First-principles data

Within PBEsol, CdMnSe2 (space group Cm, monoclinic) is found to have a cell volume per atom of 25.8 A^3/atom.
Within PBE, ScGaBi2O6 (space group R3, rhombohedral) is found to have a cell volume per atom of 13.4 A^3/atom.
Within WC, KBa2Bi3O9 (space group P-3m1) is found to have a cell volume per atom of 16.5 A^3/atom.
Within r²SCAN, LiBeAs (space group P4/nmm, tetragonal) is found to have a cell volume per atom of 14.6 A^3/atom. When it is measured, the volume is 14.57 Å³/atom (diffraction).
LaBiAl2O6 (space group P4/mmm, tetragonal) was studied in PBE, where its cell volume per atom equals 11.1 A^3/atom.
Within PBEsol, VWO4 (space group Cmmm) (at 5 GPa) is found to have a cell volume per atom of 10.2 A^3/atom.
Within PBE, K2NiF4-type Sr2CrO4 is found to have a cell volume per atom of 13.2 A^3/atom. Measurements on Sr2CrO4 (Pna21) find a volume of 14.80 Å³/atom (diffraction).
Within r2SCAN+rVV10, MoSTe (space group R3m) is found to have a cell volume per atom of 21.3 A^3/atom.
LiMg (space group P-6m2, hexagonal) (biaxial ε_∥ = +0.75%, (10-10) plane) was studied in CHGNet 0.3.0 (machine-learned potential), where its cell volume per atom equals 21.3 A^3/atom.
Within rigid-ion Morse (force field), ordered Ge0.5Sn0.5O2 (space group P2_1/c, monoclinic) (biaxial ε_∥ = +0.8%, (001) plane) is found to have a cell volume per atom of 10.7 A^3/atom.
Sn3PbSeS3 (space group Imma, orthorhombic) was studied in SevenNet-l3i5 (machine-learned potential), where its cell volume per atom equals 26.2 A^3/atom.
Within r²SCAN, Cd2YNbO6 (space group Fm-3m, cubic) is found to have a cell volume per atom of 14.0 A^3/atom.